At the PBE level, a two-dimensional structure of MnI₂ shows a maximum site-projected spin moment of 4.377 μ_B.

According to PBE, NiYGe₃ [Cmmm] has a maximum site-projected spin moment of 0.000 μ_B.

According to PBEsol, MnGaSr₂O₅F [Pmmm] (+3% shear strain between [100] and [001]) (remark: not the ground state) has a maximum site-projected spin moment of 2.328 μ_B, an E_strained − E_unstrained of 3.679 meV atom⁻¹ and a τ_shear of 3.472 GPa.

At the PBE level, VGaGe₂ [P3m1] (remark: doubtful) shows a maximum site-projected spin moment of 0.454 μ_B.

According to r²SCAN, Sr3CoVO7 [Aea2] has a maximum site-projected spin moment of 2.790 μ_B.

According to PBE, CrVO4-type PVO₄ [Cmcm] (spins alternating (001) planes) has a maximum site-projected spin moment of 2.058 μ_B and an energy relative to the ferromagnetically initialized configuration of -29.54 meV per V atom. Experiment gives PVO4 (Cmcm) an ordered moment of 0.8 μB (for V, at 2 K, by neutron diffraction, on a powder).

According to r²SCAN, Nd₂O₂Se [P3̄m1] (+1% biaxial strain in the (0001) plane) has a maximum site-projected spin moment of 2.679 μ_B.

According to r²SCAN, Gd₂O₂Se [I4/mmm] (on the lattice of Gd2O2Te) has a maximum site-projected spin moment of 6.757 μ_B.

At the r²SCAN level, CrCoMgO₄ [Pnma] shows a maximum site-projected spin moment of 2.860 μ_B.

According to LDA, CeRuPO [P4/nmm] (at 5 GPa) has a maximum site-projected spin moment of 0.344 μ_B.

According to PBEsol, HgMn₃S₃Se [Pm] has a maximum site-projected spin moment of 4.334 μ_B.

At the WC level, Cd4MnS5 [R3m] (-2% biaxial strain in the (0001) plane) shows a maximum site-projected spin moment of 4.579 μ_B, an E_strained − E_unstrained of 5.837 meV atom⁻¹ and an average in-plane normal stress (+ tensile, − compressive) of -1.949 GPa.

According to r²SCAN, VTiHf₂O₈ [P2] has a maximum site-projected spin moment of 0.967 μ_B.

At the optB86b-vdW+U level, MnLi₂N₂ [P3̄m1] (+1.5% uniaxial strain along [1-100]) shows a maximum site-projected spin moment of 3.319 μ_B.

At the r²SCAN level, Mn₂Li₄O₅ [Fddd] shows a maximum site-projected spin moment of 3.510 μ_B.

According to PBE, Fe₃GaO₆ [R3] has a maximum site-projected spin moment of 3.659 μ_B.